Simulation summary

According to DFT (r2SCAN), BaMo$_{2}$F$_{8}$ (space group Immm, #71) (remark: not the ground state) has a total magnetic moment per atom of 0.55 Bohr magnetons per atom.

At the DFT (LDA) level, a (001) film of Ti$_{2}$Rh$_{3}$ (around 8 angstroms thick, outermost rhodium swapped out for iridium) shows an electron work function of 4.95 eV.

According to DFT (PBEsol), a (001) film of Mg$_{4}$In$_{5}$Ga (film thickness ~14 Å, plane indexed on the ordered lattice, Hg replacing the outermost In atoms) (remark: doubtful) has a density of states N(E) averaged over approximately E$_{F}$ ± 0.2 eV of 0.421 states/eV per atom.

According to DFT (r2SCAN), Mo4W5Ir3Pt3Al9 (space group P1) has an alloy formation enthalpy from the P3 parent compounds Mo$_{3}$IrPtAl$_{3}$ and W$_{3}$IrPtAl$_{3}$ of -0.301 meV/atom.

According to hybrid DFT (HSE06), Cu substituting for Mg in MgHfZn2 (space group Fm-3m) (1 in 8) has a density of states N(E) averaged over approximately E$_{F}$ ± 0.4 eV of 0.257 states/eV per atom.

At the PET-MAD-S 1.6+D3(BJ) (machine-learned potential) level, Sr6AsPSb2 (space group Pmm2) shows a bulk modulus of 37 GPa.

According to DFT (PBEsol), the (10$\bar{1}$0) Ni$_{6}$Zn$_{2}$Ge surface (space group P$\bar{6}$2m, #189) (5.9 Å thick film) has a surface energy of 2.02 J m⁻².

At the hybrid DFT (HSE06) level, a neutral interstitial boron atom in RuPtO$_{4}$ (space group P2$_{1}$/c, #14) (vs. pure elements, 24 atoms/cell) (remark: doubtful: it includes the strain energy of another functional's geometry) shows a formation energy E$_{f}$ of -1.49 eV.

According to DFT (LDA), an arsenic atom occupying a nitrogen lattice site (next to 2 Nb and 3 Ta) in TaNbN$_{2}$ (space group P321, #150) (sublattice concentration 1/18) (remark: doubtful: it includes the strain energy of another functional's geometry) has an energy of substitution of 6.85 eV.

According to DFT (PBEsol), Ba3RaTe4 (space group Pm-3m) has a bulk modulus of 32 GPa.

At the hybrid DFT (HSE06) level, the (100) MgLa$_{2}$Y surface (space group C2/m, #12) (5.2 Å thick film) (remark: doubtful: it includes the strain energy of another functional's geometry) shows a surface energy of 0.78 J m⁻².

According to DFT (r2SCAN), Ta$_{2}$Pt$_{9}$In (space group P4/mmm, #123) has a lattice constant a of 3.982 Å and a c lattice constant of 11.99 Å.

At the HISS level, Hf4AuGaN2 (space group P-6m2) shows a density of states N(E) averaged over approximately E$_{F}$ ± 0.4 eV of 0.244 states/eV per atom.

At the hybrid DFT (HSE06) level, the (111) surface of Na2PdH6 (space group Fm-3m) (4.2 Å film) shows a conduction band minimum below the vacuum level of 1.70 eV.

According to DFT (r2SCAN), the (100) surface of PdNiAu6 (space group I4/mmm) (6.0 Å film) has a density of states N(E) averaged over approximately E$_{F}$ ± 0.2 eV of 0.400 states/eV per atom, a spin polarisation near the Fermi level of -18.62 % and a maximum local spin moment of 1.006 μB.

In experiments on ErNi2Ge2 (I4/mmm), a = 4.019, c = 9.764 Å (powder XRD). According to DFT (PBEsol), tetragonal ErNi2Ge2 (erbium nickel germanide) (space group No. 139) has a lattice constant a of 3.995 Å, a c lattice constant of 9.799 Å, a density ρ of 9.128 g/cm3, an average nearest-neighbor distance of 2.479 Å and a shortest interatomic contact of 2.325 Å.

According to DFT (PBEsol), an antimony atom occupying a chromium lattice site in CrMnPd$_{6}$ (space group P4/mmm, #123) (sublattice concentration 1/4) has an energy of substitution of -1.56 eV.

According to hybrid DFT (HSE06), the (010) InAlTe$_{3}$ surface (space group Cc, #9) (6.4 Å thick film) has a calculated minimum direct band gap of 1.904 eV.

According to hybrid DFT (HSE06), CaZnSi (space group P6$_{3}$/mmc, #194) (remark: doubtful: the average over energy may be far from the value at the Fermi level itself, and can even change the other way) has a density of states N(E) averaged over approximately E$_{F}$ ± 0.4 eV of 0.193 states/eV per atom.

At the DFT (PBEsol) level, YScSe$_{2}$ (space group R3m, #160) shows a cell volume per atom of 21.5 Å³ per atom.

At the DFT (PBEsol) level, ZrTiWSi$_{2}$ (space group Cmmm, #65) shows a calculated E$_{gap}$ of 0.00 eV.

At the HSE06+D3(BJ) level, As3S2 (space group C2/m) shows a density of states N(E) averaged over approximately E$_{F}$ ± 0.4 eV of 0.305 states/eV per atom.

At the hybrid DFT (HSE06) level, the (001) Ba$_{2}$CoN$_{2}$ surface (space group I4/mmm, #139) (19.0 Å thick film) (remark: doubtful: it includes the strain energy of another functional's geometry) shows a surface energy of 0.13 J m⁻².

According to DFT (PBEsol), GeBi3O7 (space group C2221) has a density of states N(E) averaged over approximately E$_{F}$ ± 0.4 eV of 0.284 states/eV per atom.